Calculated properties

We ran r²SCANh on trigonal Ca(OH)₂ (space group No. 164) (remark: without LO-TO splitting) and found that its maximum zone-center phonon frequency (no LO-TO splitting) is 3855 cm^-1. Experiment gives it a highest zone-centre phonon of 3645 cm⁻¹ (brucite type, powder, infrared spectroscopy).
When Ag2MoO4 (space group Fd-3m) is calculated with BLYP, the volume per atom is 16 Å^3/atom. In experiments on Ag2MoO4 (Fd-3m), the volume is 14.45 Å³/atom (298 K, diffraction).
When galena (PbS) (space group No. 225) is calculated with optB86b-vdW, the bulk modulus B0 is 58 GPa. When it is measured, the bulk modulus is 52.9 GPa.
We ran r²SCAN+D3 on o-SiP and found that its ΔEf is -0.2 eV/atom. When it is measured, the formation enthalpy is -15 kcal/mol.
When triclinic La₄Cu₆MnS₁₀ (space group No. 2) is calculated with HSEsol, the computed energy gap is 2.5 eV.
When hexagonal FeGe (space group No. 191) is calculated with PBE0, the magnetic moment is 1.3 μ_B/atom. As measured, FeGe (B20, P213) has a saturation moment per atom of 0.5 μB (bulk, field-saturated helimagnet).
When CsCl-type TlI (space group Pm-3m) is calculated with r²SCAN+rVV10, corrected for spin-orbit coupling, the ΔEf is -0.6 eV/atom. As measured, TlI (Cmcm) has a formation enthalpy of -29.7 kcal/mol (298 K).
When delafossite CuGaO2 (space group R-3m) is calculated with revPBE (remark: the highest polar mode's), the TO(Γ) frequency is 567 cm^-1.
When rock-salt EuS is calculated with HSE06+D3, the TO(Γ) frequency is 190 cm^-1. As measured, it has a zone-centre TO phonon of 178 cm⁻¹ (300 K).
When Sr-åkermanite (Sr₂MgSi₂O₇) (space group No. 113) is calculated with r²SCAN+D3, the ΔEf is -3.3 eV/atom. As measured, it has a formation enthalpy of -921.74 kcal/mol (298 K).
We ran G0W0@r²SCAN on orthorhombic KIn(TeO₃)₂ (space group No. 62) (on the r2SCAN structure) and found that its computed energy gap is 5.0 eV.
When orthorhombic CsLu₇Se₁₁ (space group No. 64) is calculated with RPBE, the unit-cell edge length a is 16.338 Å, the b is 14.147 Å and the lattice constant c is 19.942 Å. Experimentally, it has a = 15.849, b = 13.858, c = 19.509 Å (293 K, diffraction, on the paper's own axes).
We ran optB86b-vdW on zinc-blende BeSe and found that its ΔEf is -0.8 eV/atom.
When rock-salt SnTe (space group Fm-3m) is calculated with BLYP, the bulk modulus B0 is 33 GPa. Experiment gives it a bulk modulus of 37.8 GPa (isotropic average of measured elastic constants).
We ran PBE0 on BaMgF4 (space group Cmc21) and found that its computed energy gap is 9.9 eV. In experiments on it, the optical gap is 9.5 eV (absorption onset from transmission and excitation spectra).
When rock-salt KCl (space group Fm-3m) is calculated with revPBE, the highest Γ phonon frequency (with NAC) is 184 cm^-1 and the longitudinal optical phonon frequency at the Γ point is 184 cm^-1. As measured, KCl (Fm-3m) has a zone-centre LO phonon of 214 cm⁻¹ (infrared reflectivity oscillator fit).
When C14 ScFe2 (space group P63/mmc) is calculated with MS2, the volume per atom is 14 Å^3/atom. As measured, ScFe2 (Fd-3m) has a volume of 14.53 Å³/atom (diffraction).
We ran AM05 on inverse spinel MgFe₂O₄ (space group No. 74) (remark: in the model cell's axes, which needn't be the real crystal's) and found that its elastic stiffness c11 is 239 GPa, its elastic stiffness c12 is 104 GPa, its elastic stiffness c13 is 100 GPa, its elastic stiffness c33 is 226 GPa, its elastic stiffness c44 is 88.6 GPa and its elastic stiffness c66 is 53.8 GPa.
When rutile ZnF₂ (space group No. 136) is calculated with revPBE+D3, the electronic contribution to the dielectric constant is 2.54.
When MoPt2-type VPt₂ (space group No. 71) is calculated with r²SCAN+rVV10, the ΔEf is -0.6 eV/atom. Experiment gives it a formation enthalpy of -111.6 kJ/mol (direct synthesis calorimetry at 1473 K).
We ran revTPSS on Heusler Co₂TiSi and found that its volume per atom is 12 Å^3/atom.
When monoclinic FePS₃ (space group No. 12) is calculated with AM05 (remark: it relaxed far from the starting structure), the unit-cell edge length a is 5.809 Å, the b is 10.093 Å, the lattice constant c is 10.350 Å and the β angle is 101.69 deg. Experimentally, it has a = 5.95 Å (on the paper's own axes).
We ran optB88-vdW on InTe (space group Fm-3m) (remark: without LO-TO splitting) and found that its maximum zone-center phonon frequency (no LO-TO splitting) is 80 cm^-1.
When PrNi5 (space group P6/mmm) is calculated with LAK, the ΔEf is -0.2 eV/atom. When it is measured, the formation enthalpy is -161 kJ/mol (298 K, aluminium solution calorimetry).
We ran r²SCAN+rVV10 on fcc PdH and found that its rigidity modulus μ of the isotropic aggregate is 41.9 GPa, its aggregate Young's modulus is 117 GPa, its isotropic Poisson ratio ν is 0.400, its elastic stiffness c11 is 224 GPa, its elastic stiffness c12 is 182 GPa and its elastic stiffness c13 is 182 GPa.
When yellow-phase CsSnI3 (space group Pnma) is calculated with r²SCAN+rVV10, corrected for spin-orbit coupling, the computed energy gap is 2.1 eV.
We ran LAK on Bi2ZnB2O7 (space group Pba2) and found that its ΔEf is -2.0 eV/atom.
We ran rVV10 on β-Ge₃N₄ (space group No. 176) and found that its computed smallest direct gap is 1.48 eV.
When trigonal SrBi₂O₆ (space group No. 162) is calculated with revTPSS, the unit-cell edge length a is 5.595 Å and the lattice constant c is 5.426 Å. As measured, it has a = 5.541, c = 5.34 Å (diffraction).
We ran GGA-PBEsol on tetragonal Zr₂Ag (space group No. 139) and found that its volume per atom is 21 Å^3/atom. In experiments on it, the volume is 21.08 Å³/atom (diffraction).
When chalcopyrite CuInTe₂ is calculated with HSEsol, the computed energy gap is 1.1 eV. Experimentally, it has a band gap of 1.06 eV.
We ran r²SCAN+D4 on monoclinic LiN₃ (space group No. 12) and found that its elastic stiffness c33 is 157 GPa, its elastic stiffness c44 is 4.0 GPa and its elastic stiffness c66 is 23.3 GPa.